- Ce2NiPdGe4 (cerium nickel palladium germanide) [Amm2, no. 38]: r2SCAN volume 19.6 Å³ per atom
- YScIn2O6 (yttrium scandium indium oxide) [R3, no. 146]: r2SCAN volume 12.9 Å³ per atom
- Zr-Pd-Al compound ZrPd4Al3 [R-3m, no. 166]: r2SCAN volume 15.6 Å³ per atom
- BiSn3Se6 (bismuth tin selenide) [P21/m, no. 11]: r2SCAN+rVV10 volume 27.6 Å³ per atom
- PmSmHo2N4 (promethium samarium holmium nitride) [P2/m, no. 10]: r2SCAN volume 15.3 Å³ per atom
- Sc-Rh-Pt-Ga compound Sc4Rh2PtGa [R-3m, no. 166]: r2SCAN volume 17.4 Å³ per atom
- Ca-Au-Al compound Ca2Au4Al3 [Cmce, no. 64]: r2SCAN volume 19.5 Å³ per atom
- Sc-Mg-Ni-Pd compound Sc5Mg2NiPd2 [P4/mbm, no. 127]: r2SCAN volume 20.4 Å³ per atom
- Ag5InF8 (silver indium fluoride) [C2/m, no. 12]: r2SCAN volume 15.7 Å³ per atom
- Mg-Ag-Ga compound Mg2Ag8Ga [C2/m, no. 12]: r2SCAN volume 17.3 Å³ per atom
- CaThBr6 (calcium thorium bromide) [C2/m, no. 12]: r2SCAN+rVV10 volume 35.3 Å³ per atom
- Ba2AlO3F [P4/nmm]: r2SCAN volume 15.1 Å³ per atom
- La-Rh-In compound LaRhIn5 [P4/mmm, no. 123]: r2SCAN volume 24.2 Å³ per atom
- BaMg2Sb2 (barium magnesium antimonide) [I4/mmm, no. 139]: r2SCAN+rVV10 volume 30.5 Å³ per atom [experimental value: BaMg2Sb2 (P-3m1): volume = 31.92 Å³/atom (diffraction)]
- Sr2IrN2 [I4/mmm]: r2SCAN volume 19.1 Å³ per atom
- Pd(BF4)2 [C2/m, no. 12]: r2SCAN+rVV10 volume 11.5 Å³ per atom
- KCuSnTe3 (potassium copper tin telluride) [P21/m, no. 11]: r2SCAN+rVV10 volume 31.7 Å³ per atom
- V12CuGa3 [Pmmm]: r2SCAN volume 13.6 Å³ per atom
- BaAg2SnTe3Se [P1, no. 1]: r2SCAN+rVV10 volume 32.1 Å³ per atom
- MnO2 [R-3m]: r2SCAN+U+rVV10 volume 10.5 Å³ per atom [experimental value: MnO2 (P42/mnm): volume = 9.26 Å³/atom (diffraction)]
- Na3ErBi2Se6 (sodium erbium bismuth selenide) [C2/m, no. 12]: r2SCAN+rVV10 volume 25.8 Å³ per atom
- Zr5Si3S [P63/mcm, no. 193]: r2SCAN volume 18.3 Å³ per atom
- Mg8Ga2Si (magnesium gallium silicide) [C2/m, no. 12]: r2SCAN volume 20.3 Å³ per atom
- K2InTiBr6 (potassium indium titanium bromide) [P-1, no. 2]: r2SCAN+U+rVV10 volume 33.2 Å³ per atom
- Sc-Zr-Rh-Cu compound ScZrRhCu [F-43m, no. 216]: r2SCAN volume 17.2 Å³ per atom
- Fe-Pd-Pt compound Fe2PdPt [Cmmm, no. 65]: r2SCAN volume 13.8 Å³ per atom
- Mg-Ag-Ga compound Mg8Ag2Ga [Immm, no. 71]: r2SCAN volume 20.2 Å³ per atom
- CsNa2Cu3P2 (cesium sodium copper phosphide) [R-3m, no. 166]: r2SCAN volume 22.7 Å³ per atom
- Cu-Ag-Al compound Cu2AgAl [Pmmn, no. 59]: r2SCAN volume 13.6 Å³ per atom
- BaMnCl4 (barium manganese chloride) [I41/amd, no. 141]: r2SCAN+U+rVV10 volume 32.8 Å³ per atom
- ScHf3Ge4 [Pm]: r2SCAN volume 18.3 Å³ per atom
- Ta4Ni3S16 (tantalum nickel sulfide) [C2/m, no. 12]: r2SCAN+rVV10 volume 18.7 Å³ per atom